Computed values

D022 niobium trialuminide, +2.25% biaxial strain in the (001) plane, other dimensions held by PBE -> electronic density of states near the Fermi level (within about 0.2 eV) 0.139 states/eV per atom
ordered GaTe0.25Se0.625S0.125 (P3m1), -1.5% uniaxial strain along [11-20] by PBE+D3(BJ) (remark: doubtful: the gap is so narrow that the bands may be inverted) -> average electron effective mass 0.12 m0
ordered In0.25Ga0.75S (P3m1), on the lattice of InGa3Se4 by HSE06@PBE -> computed minimum direct energy gap 1.324 eV
ordered PdSe0.5S1.5 (Pc), -0.8% biaxial strain in the (001) plane by rev-vdW-DF2 -> length of lattice vector a 7.316 Å, b-axis lattice constant 5.549 Å, cell parameter along the c axis 5.699 Å, ρ_calc 5.570 g/cm³, average nearest-neighbour interatomic distance 2.237 Å, d_min(S–first shell) 2.096 Å
Au5CuSn2 (Pmm2) by PBEsol -> atomic volume 18 Å^3/atom
SSe3SnTi (P3m1), on the lattice of SnGeSSe3 by PBE+D3(BJ) -> electronic density of states near the Fermi level (within about 0.2 eV) 0.148 states/eV per atom
ordered Mg0.5Zn0.5O (P4/mmm), +1.5% biaxial strain in the (001) plane, other dimensions held by PBEsol -> computed E_g 1.3 eV; vs lab value: Mg0.5Zn0.5O (alloy): band gap = 4.5 eV (film)
calcite-type InBO3 (R-3c), -4.5% biaxial strain in the (10-10) plane, other dimensions held by r²SCAN -> average electron effective mass 0.48 m0
ClPZr (P3m1), +1.6% biaxial strain in the (0001) plane by PBE+D3(BJ) -> length of lattice vector a 3.720 Å, cell parameter along the c axis 5.878 Å, ρ_calc 3.715 g/cm³, average nearest-neighbour interatomic distance 2.587 Å, d_min(Zr–first shell) 2.515 Å, longest Zr bond length in the first coordination shell 2.731 Å
InGaO3 (Cm), +0.8% uniaxial strain along [001] by PBE -> computed minimum direct energy gap 1.288 eV; vs lab value: unstrained InGaO3 (β-Ga2O3 type, C2/m): band gap = 3.3 eV (approximate)
NiRu3 (P-6m2) by r²SCAN -> lowest zone-center optical phonon frequency (negative if imaginary) 128.9 1/cm
GaMg2Tl (F-43m) by PET-OMat-S (machine-learned potential) (remark: without LO-TO splitting) -> top zone-centre optical mode 192 1/cm
calcite-type strontium carbonate (R-3c), +3% uniaxial strain along [1-100] by PBEsol -> strain energy E_s 2.287 meV atom⁻¹, applied uniaxial stress (σ > 0 for tension) 1.837 GPa
CuAl3 (Cmmm) by WC -> electronic density of states near the Fermi level (within about 0.2 eV) 0.342 states/eV per atom, Fermi velocity averaged over the Fermi surface 11.30 10⁵ m/s
CuIn5Se8 (F-43m) by r²SCAN+D4 (remark: doubtful: it includes the strain energy of another functional's geometry) -> formation energy from the elements -0.6 eV atom⁻¹
Ta4CoNi3Si4 (Pm) by PBE -> computed E_g 0.0 eV
beryllium (P6_3/mmc), +0.8% biaxial strain in the (0001) plane by optB86b-vdW -> electronic density of states near the Fermi level (within about 0.2 eV) 0.069 states/eV per atom, strain energy E_s 1.013 meV atom⁻¹, average in-plane normal stress (+ tensile, − compressive) 2.535 GPa
AsIn6Sb5 (P3m1), +3% biaxial strain in the (0001) plane by PBEsol -> computed E_g 0.0 eV
GaSb (P4/mmm), on the lattice of AlSb by PBEsol -> average nearest-neighbour interatomic distance 3.052 Å, mean bond length between the Ga site and its 14 nearest neighbours 3.253 Å
Cd5SeTe4 (I-4) by PBEsol -> directionally averaged hole effective mass (harmonic mean) 0.134 m0
S2Se2VW (P-6m2), on the lattice of TaWS2Se2 by LDA -> magnetic moment 0.1 μB per atom
AgAu5Sn6 (P-3m1) by SevenNet-0 (machine-learned potential) (remark: without LO-TO splitting) -> top zone-centre optical mode 105 1/cm
rhodium (Fm-3m) by PBE -> electronic density of states near the Fermi level (within about 0.2 eV) 1.364 states/eV per atom, Fermi velocity averaged over the Fermi surface 5.875 10⁵ m/s, shear modulus (VRH average) 155.5 GPa, aggregate Young's modulus Y (VRH) 388.4 GPa, C11 413.9 GPa, C12 179.4 GPa; vs lab value: shear modulus = 154.2 GPa, Young's modulus = 380 GPa (fcc, 298 K, annealed), C11 = 412.6 GPa (single crystal, 300 K), C12 = 194 GPa (fcc, 300 K)
PdFe (Pm-3m) by PBEsol (remark: not the ground state) -> magnetic moment 1.7 μB per atom; vs lab value: Fe0.5Pd0.5 (alloy, Fm-3m): saturation moment per atom = 1.604 μB